DFT results

When InAlAsSb (Pmm2) (+2.4% uniaxial strain along [001]) is calculated with PBEsol, the energy relative to the unstrained cell is 2.548 meV/atom and the uniaxial stress, positive in tension is 1.236 GPa.
We ran PBE on LaTiRu2O6 (R3) and found that its density of states within about 0.2 eV of the Fermi level is 0.555 states/eV per atom, its spin polarisation near the Fermi level is -72.28 % and its largest spin moment on one atom is 0.499 μB.
When monoclinic Na8Ti3SnO12 (C2, no. 5) (external pressure of 4 GPa) is calculated with LDA, the theoretical band gap is 3.00 eV.
We ran r²SCAN on monoclinic iridium diphosphide (IrP2) (P2_1/c, no. 14) and found that its density is 9.204 g/cm³, its mean distance to the nearest neighbour is 2.254 Å, its lattice constant a is 5.772 Å, its lattice constant b is 5.808 Å, its lattice constant c is 5.871 Å and its β of the conventional cell is 111.3 °. As measured, IrP2 (P21/c) has a density of 9.32 g/cm³ (300 K) and a = 5.74, b = 5.79, c = 5.85 Å (powder, on the paper's own axes).
We ran r²SCAN on trigonal TiSiC2 (P3m1, no. 156) ((0001) biaxial strain, ε = -1%) and found that its static dielectric constant is 17.8.
We ran rSCAN on orthorhombic nickel (Ni) (Cmcm, no. 63) (remark: doubtful: it includes the strain energy of another functional's geometry) and found that its energy relative to the fcc structure is 226.9 meV/atom.
When AgTaO3 (R-3c) (-1.5% uniaxial strain along [0001]) is calculated with PBEsol (remark: without LO-TO splitting), the highest zone-center phonon is 910 cm⁻¹.
When hexagonal titanium dioxide (TiO2) (P6_222, no. 180) is calculated with r²SCAN, the formation energy is -3.22 eV per atom. In experiments on TiO2 (phase not stated), the formation enthalpy is -944.7 kJ/mol, or -3.264 eV/atom (298 K).
When monoclinic arsenic selenide (As2Se3) (C2/m, no. 12) (ε_[001] = +2%, uniaxial) is calculated with HSE06@PBE, the theoretical smallest direct gap is 1.137 eV. In the lab, unstrained As2Se3 (phase not stated) shows a smallest direct gap of 2.2 eV (single crystal, optical absorption and photoconduction).
We ran PBEsol on orthorhombic CoNi3B2 (Fmm2, no. 42) (ε_[001] = -2%, uniaxial) and found that its longest distance from Co to its first shell of neighbours is 2.681 Å and its mean transverse strain is 0.616 %.
When cubic MoNiSi (F-43m, no. 216) (using the MoIrSi cell parameters) is calculated with PBEsol, the mean distance to the nearest neighbour is 2.513 Å and the mean distance from the Ni site to its 8 nearest neighbours is 2.513 Å.
When Na3As-type lithium phosphide ((0001) biaxial strain, ε = +1%) is calculated with CHGNet 0.3.0 (machine-learned potential), the lowest optical phonon at the zone centre (negative if imaginary) is 102.4 cm⁻¹.
When tetragonal La2MnCoSi2 (P-4m2, no. 115) is calculated with MACE-MPA-0 (machine-learned potential), the shear modulus (Hill average) is 27.41 GPa, the Young's modulus (Hill average) is 67.40 GPa, the elastic constant C11 is 114.7 GPa, the elastic constant C12 is 26.56 GPa, the elastic constant C13 is 26.07 GPa and the elastic constant C33 is 38.42 GPa.
When PtTe2 (P-3m1) is calculated with LDA, the density of states within about 0.2 eV of the Fermi level is 0.413 states/eV per atom.
When monoclinic lutetium tantalate (LuTaO4) (P2_1, no. 4) is calculated with MACE-MPA-0 (machine-learned potential), the volume is 11.8 Å³ per atom. In experiments on LuTaO4 (P2/c), the volume is 11.92 Å³/atom (diffraction).
When Pb4C3Ge (Amm2) (+2% uniaxial strain along [001]) is calculated with PBEsol, the volume is 21.7 Å³ per atom.